1. O<sub>6</sub>SbSr<sub>2</sub>V (Pm), uniaxial ε_[100] = +2%, ε<sub>⊥</sub> = 0: DFT (PBE) D(E) averaged from about 0.2 eV below to about 0.2 eV above E<sub>F</sub> 0.171 states/eV per atom, spin polarization around the Fermi energy 71.18 %, highest spin moment of any atom 0.625 μ_B, E(ε) − E(0) 2.030 meV/atom, σ (uniaxial, tension positive) 2.251 GPa
2. Ag<sub>2</sub>Al<sub>9</sub>Cu (P4/mmm): DFT (PBE) volume 16.3 Å3/atom
3. Cu<sub>2</sub>S<sub>4</sub>W, free-standing 2D crystal: DFT (PBEsol) electron affinity χ 4.10 eV
4. Al2SnWO8 (Cm): HSE06@PBE computed bandgap 3.82 eV
5. orthorhombic MgSiN2 (Pna21), +0.8% biaxial strain in the (001) plane: PET-OMat-S (machine-learned potential) volume 11.0 Å3/atom
6. Se<sub>4</sub>TaV (P-6m2), spin-paired calculation: PBE+D3(BJ) energy difference E − E<sub>FM</sub> (reference initialized as FM) 70.08 meV per V atom
7. BiNa<sub>2</sub>O<sub>4</sub>Sb (C2), C2 atomic arrangement with 67% mixed pairs: HSE06@PBE computed bandgap 2.16 eV
8. Ga<sub>6</sub>InN<sub>8</sub>Sc (P-42m): DFT (PBE) D<sub>calc</sub> 5.670 g/cc, mean NN distance 2.003 angstrom, a 4.660 angstrom, lattice parameter c 9.309 angstrom, average distance from the Sc site to its 4 nearest neighbors 2.076 angstrom
9. O<sub>2</sub>PbSeZr (P4/mmm), at 2.5 GPa: PW91 volume 18.8 Å3/atom
10. trigonal Mg3SSeTe (No. 156), uniaxial [11-20] strain of +0.5%: DFT (PBE) average Poisson strain -0.161 %
11. ordered AlAs<sub>0.5</sub>Sb<sub>0.5</sub> (R3m), under biaxial strain of +1.5% in the (0001) plane, other dimensions fixed: PBE+D3(BJ) E(ε) − E(0) 4.922 meV/atom, average in-plane stress (σ<sub>xx</sub> + σ<sub>yy</sub>)/2 (tensile > 0) 2.108 GPa
12. ordered In<sub>0.5</sub>Ga<sub>0.5</sub>Sb (P3m1), biaxially strained by -3% in the (0001) plane: PET-OMat-S (machine-learned potential) volume 31.9 Å3/atom
13. CaGeMg (F-43m), under biaxial strain of -3% in the (111) plane, other dimensions fixed: DFT (PBEsol) mean NN distance 2.829 angstrom, shortest bond length from Mg to its first coordination sphere 2.823 angstrom, maximum distance from Mg to its first-shell neighbors 2.924 angstrom
14. AlO<sub>4</sub>Ta (Pbcn), uniaxial ε_[010] = +2%, ε<sub>⊥</sub> = 0: DFT (PBE) average electron effective mass 0.89 m0
15. alpha-GaN: DFT (PBE) lowest q = 0 optical phonon frequency ν<sub>opt</sub> (minus sign if imaginary) 136.0 cm⁻¹
16. HgCl (I4/mmm): rev-vdW-DF2 ΔE<sub>f</sub> -0.64 eV per atom [lab value: formation enthalpy -264.9 kJ/mol for Hg2Cl2 (calomel, 298.15 K)]
17. O<sub>8</sub>SiSn<sub>2</sub>Ti (C2/m): DFT (PBE) (remark: doubtful) average electron effective mass 1.78 m0
18. rock-salt BrRb: PET-OMat-S (machine-learned potential) volume 43.3 Å3/atom [lab value: volume 40.65 Å³/atom (diffraction)]
19. Al<sub>2</sub>GaIn<sub>2</sub>N<sub>5</sub> (C2): DFT (PBEsol) average distance from the N site to its 4 nearest neighbors 2.012 angstrom
20. C<sub>5</sub>Si<sub>3</sub>Ti<sub>2</sub> (P3m1), at 10 GPa: HSE06 hybrid DFT computed bandgap 1.99 eV
21. Ag<sub>2</sub>PdSn (Pm), -1% uniaxial strain parallel to [001]: MACE-MPA-0 (machine-learned potential) E(ε) − E(0) 0.432 meV/atom, σ (uniaxial, tension positive) -0.770 GPa
22. Pb2TeS (P4/mmm), +3.6% shear strain between [110] and [001]: HSE06 hybrid DFT computed direct band gap 0.552 eV
23. Al<sub>2</sub>GaP<sub>3</sub> (I-4m2): DFT (PBEsol) (remark: doubtful) average electron effective mass 0.33 m0
24. CoFeNiPt (Pmmm), under biaxial strain of +2% in the (001) plane, other dimensions fixed: DFT (PBE) mean NN distance 2.635 angstrom, shortest bond length from Co to its first coordination sphere 2.635 angstrom, maximum distance from Co to its first-shell neighbors 2.646 angstrom
25. rock-salt NTi: DFT (PBE) (remark: without LO-TO splitting) highest optical phonon frequency at Γ 507 cm⁻¹
26. LiNbS<sub>3</sub> (R3c): DFT (PBEsol) a 6.237 angstrom, lattice parameter c 16.64 angstrom, D<sub>calc</sub> 3.484 g/cc, mean NN distance 2.360 angstrom
27. CuPt-ordered In<sub>0.5</sub>Ga<sub>0.5</sub>As: DFT-LDA volume 25.2 Å3/atom
28. Cd<sub>2</sub>HgSe<sub>3</sub> (I-4m2): DFT (PBEsol) (remark: without LO-TO splitting) highest optical phonon frequency at Γ 182 cm⁻¹
29. Ge<sub>2</sub>Ni<sub>3</sub>SiTi<sub>3</sub> (P-62m): r2SCAN meta-GGA DOS(E<sub>F</sub>) 0.632 states/eV per atom
30. GeMgO<sub>3</sub> (R32), biaxially strained by +1.6% in the (11-20) plane: DFT (PBE) average electron effective mass 0.28 m0
31. O<sub>2</sub>Ti (Fd-3m): DFT (PBEsol) G<sub>Hill</sub> 76.10 GPa, Hill Young's modulus E<sub>H</sub> 186.3 GPa, elastic tensor component C<sub>11</sub> 181.1 GPa, elastic tensor component C<sub>12</sub> 78.12 GPa, elastic tensor component C<sub>44</sub> 98.92 GPa [lab value: O2Ti (phase not stated): Young's modulus 293 GPa; O2Ti (tetragonal): shear modulus 113 GPa (293 K, polycrystal average from single-crystal data)]
32. Sb2Ge2Se2S3 (P3m1): rev-vdW-DF2 (remark: doubtful: the gap is so narrow that the bands may be inverted) hole effective mass m<sub>h</sub>* harmonically averaged over directions 0.204 m0